DFT results

D023 ZrAl3 in I4/mmm by EAM (force field) -> atomic volume 18 Å³/atom [experiment: volume 17.28 Å³/atom (diffraction)]
hexagonal Y2OTe2(11-20) surface in P-6m2, 4.0 Å thick film by DFT-r2SCAN -> computed direct band gap 1.105 eV
NiGa2S4 in C2/m by DFT (LDA) -> computed largest Eg near the Fermi energy 0.239 eV, computed occupied-unoccupied gap 0.000 eV [experiment: NiGa2S4 (trigonal layered, P-3m1): optical gap 1.5 eV (single crystal, reflectance with Kramers-Kronig analysis)]
tetragonal Pd-Ag compound PdAg3(100) surface in I4/mmm, 10.3 Å thick film by revPBE (remark: doubtful: it includes the strain energy of another functional's geometry) -> γ_surf 0.8 J m-2
cubic nickel(II) sulfide in Fm-3m by DFT-PBEsol -> a 4.655 Å, ρ 5.978 g/cm^3, average nearest-neighbor distance 2.327 Å, min. internuclear distance 2.327 Å [experiment: NiS (millerite, R3m): density 5.3 g/cm³]
MnTaSe2Te2 in P-6m2, Ni substituting for Mn, 1 in 4 by rVV10 (remark: not the ground state) -> energy of substitution -0.1 eV
tetragonal Mg4SnPbP4 (magnesium tin lead phosphide) in I-42m by BLYP -> heat of formation -0.3 eV atom⁻¹
LaYO3 in P3m1, neutral O vacancy (4-fold site), 30-atom cell, from the pure elements by DFT-r2SCAN -> formation energy E_f 7.1 eV
IrPtSi2 in P21/m, (010) surface, 5.4 Å film by PET-MAD-S 1.6 (machine-learned potential) -> γ_surf 2.0 J m-2
tetragonal ScGaAl2N4 (scandium gallium aluminum nitride) in P4mm, (110) facet, 4.3 Å thick film by PET-OMAD-S (machine-learned potential) -> γ_surf 1.1 J m-2
hexagonal Mg-Au-Ga compound MgAuGa in P-62m, In-on-Au substitution (InAu) (next to 6 Ga and 3 Mg), 16.7% In doping by DFT (LDA) -> mean density of states in a window of roughly ±0.4 eV centred on EF 0.341 states/eV per atom
WGeSi, (100) slab, ~8 Å thick, outermost Ge replaced by Sn by DFT-PBE -> average nearest-neighbor distance 2.612 Å, thickness between the outermost atoms 7.488 Å, distance from a substituted site to the nearest host atom in the film 2.798 Å
orthorhombic LiP5 (lithium phosphide) in Pna2_1, (100) facet, 10.5 Å thick film by DFT-PBE -> γ_surf 0.6 J m-2
orthorhombic Si2SnGe in Pmm2 by DFT-PBE -> computed energy band gap 0.0 eV
chromium diboride, (11-20) slab, approximately 7 Å thick by DFT-PBE -> computed energy band gap 0.0 eV
In7GaSe8 in Pm by r²SCAN+rVV10 (remark: doubtful: it includes the strain energy of another functional's geometry) -> heat of formation -0.6 eV atom⁻¹